Simulation summary

Task: estimate the HSE06+D3(BJ) result for C$_{10}$H$_{20}$MgO$_{12}$ (No. 2) (under an applied pressure of 1 GPa).
Answer: calculated E$_{g}$ (direct) 4.214 eV and hole effective mass (harmonic mean over directions) 3.728 m_0

Task: estimate the PBEsol result for CaF2 (Fm-3m) (+3% biaxial strain in the (110) plane).
Answer: cell volume per atom 13.7 Å3/atom
In experiments on unstrained CaF2 (Fm-3m), the volume is 13.59 Å³/atom (diffraction).

Task: estimate the HSE06 result for Ca$_{4}$HfS$_{12}$Zr$_{3}$ (No. 6).
Answer: calculated E$_{gap}$ 1.52 eV

Q: What does r²SCAN give for Li2SiSe2S (Cmc21)?
A: The hole effective mass (harmonic mean over directions) is 0.895 m_0.